DFT results

compound	space group	case	functional	atomic volume [Å³/atom]	experiment
InSeBr	P3m1, No. 156	-	optB88-vdW	28.9	-
ZrCo5NiGe6	Cmm2	-2% biaxial strain in the (010) plane	PBEsol	12.6	-
Ge2Sn4Se5Te	P3m1	-	PET-OMat-S (machine-learned potential)	27.5	-
Mn6ZnSnN2 (manganese zinc tin nitride)	P4/mmm, No. 123	-	MACE-MPA-0 (machine-learned potential)	11.8	-
Ti4N3 (titanium nitride)	R-3m, No. 166	-	PBEsol	10.5	-
Cd2Zn4S5Te	P3, No. 143	biaxially strained by -4.5% in the (0001) plane	PET-OMat-S (machine-learned potential)	22.1	-
alpha-TiAu	-	biaxially strained by +2% in the (001) plane	PET-OMat-S (machine-learned potential)	17.5	unstrained TiAu (Pm-3m): volume = 17.23 Å³/atom (diffraction)
In4NSb3	R3m, No. 160	external pressure of 4.5 GPa	MACE-MPA-0 (machine-learned potential)	28.1	-
Ge	R-3m, No. 166	-	SevenNet-0 (machine-learned potential)	19.5	Ge (Fd-3m): volume = 22.63 Å³/atom (298 K, diffraction)
Au5Mn2Sb	I4/mmm	-	SevenNet-0 (machine-learned potential)	18.3	-
PbHg3SSe3	P3m1, No. 156	biaxially strained by -3% in the (0001) plane	r2SCAN	29.9	-
S	I4/mmm, No. 139	external pressure of 2 GPa	rVV10	21.5	S (Fddd) at ambient pressure: volume = 25.52 Å³/atom (diffraction)
C2Cl4N3P	Cmcm, No. 63	-	SevenNet-l3i5+D3(BJ) (machine-learned potential)	19.9	-
PtCo2PdNi4	Pmmm	-1% uniaxial strain along [100]	PBEsol	11.6	-
C7H4F2Se	P2_1/m, No. 11	external pressure of 0.5 GPa	HSE06+D3	13.2	-
Zn2SSe	R3m	-	Stillinger-Weber (force field)	21.4	-